Computed values

Calculations on Ba2ZrTiO6 [Fm-3m] (+1% uniaxial strain along [001], other dimensions held) with PBEsol yield a strain energy of 1.141 meV per atom and a uniaxial stress (tension positive) of 3.028 GPa.
With r²SCAN, we obtain for Ta2CO [No. 187] a density of states within about 0.2 eV of the Fermi energy of 0.036 states/eV per atom.
With PBE, we obtain for Sn2Si6C7Ge [No. 156] a mean atomic volume of 13 A^3/atom.
Calculations on an ultrathin sheet of WMoO6 (uniaxial ε = +0.5% along the shortest lattice translation) with PBEsol+U (remark: doubtful) yield an ionization potential of 8.2 eV.
Calculations on HgZnGaAs2 [No. 10] with PBE yield a density ρ of 7.250 g/cm3, a mean distance to the closest neighbouring atom of 2.718 Å, a unit cell dimension a of 5.435 Å, a lattice parameter b of 3.668 Å, a unit-cell parameter c of 5.789 Å and a β angle of the conventional unit cell of 105.5 degrees.
With rev-vdW-DF2, we obtain for CdPTe3 [No. 148] ([1-100], [11-20] shear strain component = +3.6%) a calculated direct band gap of 0.419 eV.
Calculations on M'-LuTaO4 [P2/c] with MS2 (remark: doubtful: it includes the strain energy of another functional's geometry) yield a heat of formation of -3.4 eV atom⁻¹.
With PBEsol, we obtain for Cd2Zn2S3Se [No. 156] (ε_[1-100] = +2.4%, uniaxial) a mean strain normal to the load axis of -0.760 %.
Calculations on RbTlPtI6 [No. 216] (lattice parameters set to RbKPtI6 values) with HSE06@PBE yield a calculated direct band gap of 0.959 eV.
With PET-OMat-S (machine-learned potential), we obtain for rock salt SnP [No. 225] an E − E(I4mm) of 13.01 meV per atom.
With optB88-vdW, we obtain for YAlO3 [No. 167] (starting from the R3c structure) a heat of formation of -3.7 eV atom⁻¹. In the lab, YAlO3 (perovskite, Pnma) shows a formation enthalpy of -1813.4 kJ/mol (298 K).
With PET-OMAD-S (machine-learned potential), we obtain for Ge3N4 [No. 220] a mean atomic volume of 11 A^3/atom.
Calculations on AlB3As4 [No. 44] (at 3 GPa) with GFN1-xTB (tight binding) yield a calculated VBM–CBM gap of 0.0 eV.
With PBEsol, we obtain for Ni [No. 225] a mean atomic volume of 10 A^3/atom. Measurements on Ni (Fm-3m) find a volume of 10.94 Å³/atom (diffraction).
Calculations on delafossite CuAlO2 [No. 166] with PBEsol yield a mean atomic volume of 10 A^3/atom. When it is measured, the volume is 10.04 Å³/atom (diffraction).
With PET-OMat-S (machine-learned potential), we obtain for hexagonal BaVSe3 a mean atomic volume of 26 A^3/atom. Experimentally, it has a volume of 24.87 Å³/atom (diffraction).
With GFN1-xTB (tight binding), we obtain for CuAu-ordered Ga2PAs a bulk modulus B of 63 GPa.
Calculations on In4Al4P4Sb3As [No. 160] ((0001) biaxial strain, ε = +1%) with PBE yield a strain energy of 2.053 meV per atom and an average of the two in-plane principal stresses (tension taken as positive) of 1.185 GPa.
With rSCAN, we obtain for VMo3N4 [No. 10] a calculated VBM–CBM gap of 0.0 eV.
Calculations on Zr2Al3C4 [No. 194] ((11-20) biaxial strain, ε = +1%) with SevenNet-l3i5 (machine-learned potential) yield a mean atomic volume of 12 A^3/atom.
With PBEsol, we obtain for Zn2SnSiO6 [No. 146] ((11-20) biaxial strain, ε = +2%) a calculated VBM–CBM gap of 1.7 eV.
With PBEsol, we obtain for CoPt2NiAl4 [No. 107] ((001) biaxial strain, ε = -1%) a magnetization M of 0.0 μ_B/atom.
Calculations on SnSi3Ge4 [No. 215] ((001) biaxial strain, ε = -2%) with PBE yield a mean atomic volume of 23 A^3/atom.
With PBEsol, we obtain for Ni4SiGe3 [No. 6] a unit cell dimension a of 5.284 Å, a lattice parameter b of 3.399 Å, a unit-cell parameter c of 5.699 Å, a density ρ of 7.798 g/cm3, a mean distance to the closest neighbouring atom of 2.309 Å and a β angle of the conventional unit cell of 90.04 degrees.
With MACE-MPA-0 (machine-learned potential), we obtain for NaBiSn2O6 [No. 99] a mean atomic volume of 14 A^3/atom.
Calculations on YScInN3 [No. 12] (at 12 GPa) with r²SCAN yield a longest center-to-vertex distance in the Sc coordination polyhedron of 2.324 Å and a volumetric strain of -5.627 %.
Calculations on Ce3Ga [Pm-3m] (at 2 GPa) with PBE+SOC yield a density of states within about 0.2 eV of the Fermi energy of 2.738 states/eV per atom and an average Fermi velocity of 1.476 10⁵ m/s.
With LDA, we obtain for a sheet of Sb2Se2Te (remark: without LO-TO splitting) a highest phonon wavenumber at q = 0 (without LO–TO splitting) of 201 cm^-1.
Calculations on Si3P4 [No. 176] with PBE yield a mean atomic volume of 22 A^3/atom.
With rigid-ion Morse (force field), we obtain for GeSiO4 [No. 65] ([001], [100] shear strain component = +2.25%) (remark: without LO-TO splitting) a highest phonon wavenumber at q = 0 (without LO–TO splitting) of 1004 cm^-1.
With GFN1-xTB (tight binding), we obtain for C [No. 69] (ε_[100] = +1%, uniaxial) a lowest ω_opt(Γ) (< 0 if imaginary) of 767.8 cm^-1.
Calculations on zinc blende AgCl with PBE+D3(BJ) (remark: doubtful: it includes the strain energy of another functional's geometry) yield a relative energy (rocksalt phase = 0) of 54.01 meV per atom.